DFT results

r²SCAN gives MnFe2Ga [P4/mmm] (remark: doubtful) an energy of formation of -0.12 eV per atom.
TM predicts that InHf5N4 [C2/m] (remark: doubtful: it includes the strain energy of another functional's geometry) has an energy of formation of -0.96 eV per atom.
rVV10 predicts that W7O6F30 [R-3] has an energy of formation of -2.70 eV per atom.
rVV10 gives Si20H46N2O2Zn2 [P-1] an energy of formation of -0.12 eV per atom.
PET-OMat-S (machine-learned potential) gives Zr2Ta2NbFe [C2/m] an energy of formation of -0.09 eV per atom.
r²SCAN gives KLaHf2O6 [Amm2] (started as Cm) an energy of formation of -3.65 eV per atom.
PET-OMat-S (machine-learned potential) gives BaZnIn [C2/m] an energy of formation of -0.34 eV per atom.
r²SCAN predicts that TlCuSe [P6_3/mmc] has an energy of formation of -0.32 eV per atom. Measurements on TlCuSe (P4/nmm) find a formation enthalpy of -0.2811 eV/atom (298 K, EMF of cells with a Cu+ solid electrolyte).
r²SCAN gives PtCu [Pmmn] an energy of formation of -0.12 eV per atom.
PET-OMat-S (machine-learned potential) predicts that In8NAs4Sb3 [R3m] has an energy of formation of -0.03 eV per atom.
SevenNet-0+D3(BJ) (machine-learned potential) gives BaPbI [R-3m] an energy of formation of -1.27 eV per atom.
PET-OMAD-S (machine-learned potential) gives GeSn8C3 [P3m1] an energy of formation of 0.56 eV per atom.
PET-OMat-S (machine-learned potential) predicts that Pt7AlGe2 [I4/mmm] has an energy of formation of -0.51 eV per atom.
HSE gives NbRu2Fe [P4/mmm] (remark: doubtful: it includes the strain energy of another functional's geometry) an energy of formation of -0.38 eV per atom.
GGA-PBEsol gives Nb2WAl12 [Cm] an energy of formation of -0.18 eV per atom.
BEEF-vdW gives Sr2Zn3Ge5 [P-4m2] an energy of formation of -0.24 eV per atom.
PET-OMat-S (machine-learned potential) predicts that Sr3Ca3Pb10 [C2] has an energy of formation of -0.42 eV per atom.
rev-vdW-DF2 gives MnRh3O8 [R-3m] an energy of formation of -1.02 eV per atom.
RPA@r2SCAN gives Ti3NbC2N2 [R3m] an energy of formation of -1.24 eV per atom.
r²SCAN predicts that K5HCl4 [R-3m] has an energy of formation of -1.83 eV per atom.
LDA gives Cu2TeI6 [R-3] an energy of formation of -0.43 eV per atom.
PET-OMat-S (machine-learned potential) gives MnFe2PtCo2 [Cmmm] an energy of formation of -0.09 eV per atom.
TM gives Cd3Hg3SSe5 [Cm] (remark: doubtful: it includes the strain energy of another functional's geometry) an energy of formation of -0.33 eV per atom.
PET-OMat-S (machine-learned potential) gives SnTiPtSe6 [P-31m] (remark: doubtful: it includes the strain energy of another functional's geometry) an energy of formation of -0.59 eV per atom.